Simulation summary

According to PET-OMat-S (machine-learned potential), MnCd$_3$O$_4$ [Pm$\bar{3}$m] (remark: not the ground state) has a volume of 13 A^3/atom.
At the vdW-DF-cx level, Mn$_3$Co$_2$Ni [P$\bar{3}$m1] shows a net magnetization of 2.2 μB/atom.
According to DFT (LDA), wurtzite GaN [P6$_3$mc] (remark: without LO-TO splitting) has a highest Γ-point phonon frequency of 698 cm⁻¹. When it is measured, the highest zone-centre phonon is 692 cm⁻¹ (300 K, inelastic x-ray scattering).
According to DFT-PBE, Ho$_2$Re$_4$Ni$_5$ [Ibam] has a volume of 15 A^3/atom.